Computed values

compound & symmetry & case & functional & volume [A^3/atom] & expt. \\
\hline
Bi4TeS5 & Pmn21 & - & r2SCAN+rVV10 & 26.8 & - \\
NbAgSiS4 & P21/c & - & r2SCAN+rVV10 & 22.8 & - \\
ScGa2CrSe6 & R-3m & - & r2SCAN+rVV10 & 22.6 & - \\
HgCuSbSe3 & Cc & - & r2SCAN+rVV10 & 24.3 & - \\
Bi2O3 & R-3 & - & DFT (r2SCAN) & 31.9 & Bi2O3 (P-421c): volume 16.91 Å³/atom (diffraction) \\
In4Zn2HgSe9 & C2 & - & r2SCAN+rVV10 & 26.9 & - \\
Au2RuO6 & P21/m & - & DFT (r2SCAN) & 16.7 & - \\
Tl2SiTeO6 & P-31c & - & r2SCAN+rVV10 & 15.9 & - \\
TaSc2MgS6 & Imm2 & - & r2SCAN+rVV10 & 21.2 & - \\
TlAgHg2Si2O2F12 & P1 & - & DFT (r2SCAN) & 12.2 & - \\
PtMn5As2 & Pmm2 & - & r2SCAN+rVV10 & 15.3 & - \\
Ni2InSb3 & P2 & no spin & r2SCAN+rVV10 & 22.4 & - \\